Simulation summary

| Formula | Space group | Theory | Remark | top zone-centre optical mode [cm-1] | experiment |
|---|---|---|---|---|---|
| UO2(H2PO2)2·H2O | P2_1/c, #14 | r²SCAN+rVV10 | without LO-TO splitting | 3565 | - |
| Ag6V2O5(AsO4)2 | C2/c | r2SCAN meta-GGA | without LO-TO splitting | 904 | - |
| ZnH2Se2O8 | P21/c | r2SCAN meta-GGA | without LO-TO splitting | 3141 | - |
| TiGeSb | P4/nmm, #129 | r2SCAN meta-GGA | without LO-TO splitting | 261 | - |
| pyrochlore Dy2Ru2O7 | - | PBEsol+U | without LO-TO splitting | 715 | - |
| Sr2MgBiSb | Cmc21 | r²SCAN+rVV10 | without LO-TO splitting | 245 | - |
| YTiTaO6 | P-31c, #163 | r2SCAN meta-GGA | has imaginary modes; without LO-TO splitting | 759 | - |
| Ag3Cl2F | I4/mmm, #139 | r2SCAN meta-GGA | has imaginary modes; without LO-TO splitting | 287 | - |
| ZnInGaSe3S | P1, #1 | r²SCAN+rVV10 | without LO-TO splitting | 330 | - |
| Ba4In2Te2Se5 | P4/mbm, #127 | r²SCAN+rVV10 | without LO-TO splitting | 241 | - |
| InS | I4/mmm, #139 | r2SCAN meta-GGA | has imaginary modes; without LO-TO splitting | 300 | InS (Pnnm): highest zone-centre phonon 317.6 cm⁻¹ (single crystal, 300 K, Raman scattering) |
| 51R-SiC | R3m | r2SCAN meta-GGA | without LO-TO splitting | 969 | SiC (3-layer polytype, F-43m): highest zone-centre phonon 795 cm⁻¹ (Raman) |